First-principles data

Crystal, Symmetry, System, Theory, Remark, Result, observed
ruthenium tungsten aluminum nitride RuW2AlN4, P3m1, -, mBEEF, -, DOS near EF (about ±0.2 eV) 0.531 states/eV per atom, -
yttrium scandium indium nitride YSc2InN4, P4/mmm, -, r²SCAN, doubtful, mh* (harmonic average over directions) 0.559 m₀, -
CsCl-type barium telluride, -, -0.5% biaxial strain in the (001) plane, GGA-PBEsol, -, mean atomic volume 35.9 A^3/atom, unstrained BaTe (Fm-3m): volume = 42.62 Å³/atom (diffraction)
Bi4O4Te3, Amm2, -, HSE06, -, DOS near EF (about ±0.4 eV) 0.100 states/eV per atom, -
Au10ZnAg, C2/m, -, PET-MAD-S 1.6 (machine-learned potential), -, Hill shear modulus 19.42 GPa; VRH Young's modulus 55.11 GPa; maximum zone-centre vibrational frequency of the computational cell 148.4 1/cm; mixing enthalpy with respect to Cmmm Au5Ag and Cmmm Au5Zn 0.925 meV per atom; Poisson's ratio (Voigt–Reuss–Hill average) 0.419; vL (polycrystal) 2.863 km/s, -
LaYH4, P4/mmm, 1 + 1 superlattice, LDA, -, DOS near EF (about ±0.4 eV) 0.279 states/eV per atom; Hill shear modulus 43.80 GPa; VRH Young's modulus 111.2 GPa; Poisson's ratio (Voigt–Reuss–Hill average) 0.269; vL (polycrystal) 5.222 km/s; transverse sound velocity vt of the polycrystalline aggregate 2.935 km/s, -
B1 scandium monosulfide, -, "+3.6% uniaxial strain along [110], other dimensions held", HSE06, -, calculated energy band gap 0.00 eV, "unstrained ScS (Fm-3m): band gap = 0 eV (metallic, no gap)"
Sc-Ti-W compound ScTiW4, F-43m, -, r²SCAN, -, lowest ω_opt(Γ) (< 0 if imaginary) 127.8 1/cm, -
Ti-Au compound TiAu5, P-62m, on the lattice of ScAu5, optB88-vdW, "doubtful: the average over energy may be far from the value at the Fermi level itself, and can even change the other way", DOS near EF (about ±0.2 eV) 0.777 states/eV per atom, -
Ge3S2Se2Sn3Te2, Cm, -, PET-OMAD-S (machine-learned potential), -, incompressibility 40 GPa, -
Ga4PAs2Sb, R3m, -, GFN1-xTB (tight binding), -, incompressibility 59 GPa, -
F2H4P2Sn, C2/m, -2% biaxial strain in the (001) plane, LAK, -, calculated Eg (direct) 2.325 eV, -
GeO4Ti, Cc, "+2% biaxial strain in the (100) plane, other dimensions held", GGA-PBEsol, -, lowest ω_opt(Γ) (< 0 if imaginary) 19.03 1/cm, -
C3Si5, R3m, -, PET-OMAD-S (machine-learned potential), -, formation energy per atom 0.18 eV/atom, -
Pd-Au-Sn compound Pd2AuSn2, P-3m1, -, BEEF-vdW, -, mean atomic volume 21.0 A^3/atom, -
hafnium titanium carbide Hf3TiC4, Pm-3m, -, LDA (VWN), -, DOS near EF (about ±0.2 eV) 0.139 states/eV per atom, -
AlSeTe3TlZn, P1, -, AM05, -, formation energy per atom -0.34 eV/atom, -
Ba-Mg-Zn compound Ba3Mg2Zn, P4/mmm, -, PET-OMAD-S (machine-learned potential), without LO-TO splitting, ω_max(Γ) 154 1/cm, -
As3GaIn4P2, Imm2, -, SevenNet-l3i5+D3(BJ) (machine-learned potential), -, lowest ω_opt(Γ) (< 0 if imaginary) 45.39 1/cm, -
Cd2Pb2SSeTe2, Pm, -, HSE06, -, lowest ω_opt(Γ) (< 0 if imaginary) 32.44 1/cm, -
SnN, P-62m, -, SevenNet-0 (machine-learned potential), -, lowest ω_opt(Γ) (< 0 if imaginary) 77.24 1/cm, -
magnesium mercury sulfide MgHgS2, R3m, -, r²SCAN, -, "crystal density 4.939 g/cc; mean distance to the closest neighbouring atom 2.481 Å; length of lattice vector a 4.108 Å; c 19.95 Å; ⟨dNN⟩ (Hg site, 4-fold coordination) 2.553 Å", -
Nb-Co-Al compound NbCo3Al2, P4/mmm, -, GGA-PBEsol, -, incompressibility 206 GPa, -
Mg-Cu-In compound Mg3Cu2In, P4/mmm, "+1.5% biaxial strain in the (001) plane, other dimensions held", r²SCAN, "doubtful: the k-mesh, or the interpolation on it, may be too coarse", maximum distance from In to its first-shell neighbors 3.256 Å, -